## orthorhombic WP₂, (010) facet, 16.6 Å film
revPBE results
work function: 4.77 eV

## L12 VPt₃, Ta substituting for vanadium, 1 in 8
PBE results
density of states within about 0.4 eV of the Fermi level: 0.997 states/eV per atom
spin polarisation near the Fermi level: 69.70 %
net spin moment of the cell: 9.841 μB
largest spin moment on one atom: 1.576 μB

## orthorhombic TaNb₂C₃ (No. 71), (010) facet, 4.5 Å film
PBE results
surface energy: 1.61 J/m²

## orthorhombic Ti₂Ni₂GeSi (No. 31), (100) facet, 5.5 Å film
optB88-vdW results
remark: doubtful: it includes the strain energy of another functional's geometry
surface energy: 2.49 J/m²

## trigonal TaMnSi (No. 157), Ga substituting for Si (next to 6 Mn and 3 Ta), 1 in 9
revPBE results
density of states within about 0.4 eV of the Fermi level: 0.669 states/eV per atom
spin polarisation near the Fermi level: 14.12 %
net spin moment of the cell: 4.769 μB
largest spin moment on one atom: 1.007 μB

## zinc-blende InSb (F-43m), (110) surface, 4.7 Å film
PBEsol results
calculated band gap: 1.12 eV
experiment: bulk InSb (F-43m): band gap 0.17 eV (298 K)

## rhombohedral ZnCdSe₂ (No. 160), neutral vacant Cd site, 28-atom cell
PBE results
calculated widest gap near the Fermi level: 0.914 eV
calculated gap between filled and empty levels: 0.000 eV
experiment: undoped ZnCdSe2 (alloy, F-43m): band gap 2.1 eV (experimental value quoted from Adachi's 2009 compilation)

## hexagonal MoN (No. 194), W substituting for Mo (site 2 of 2), 25% W
r2SCAN results
density of states within about 0.4 eV of the Fermi level: 0.371 states/eV per atom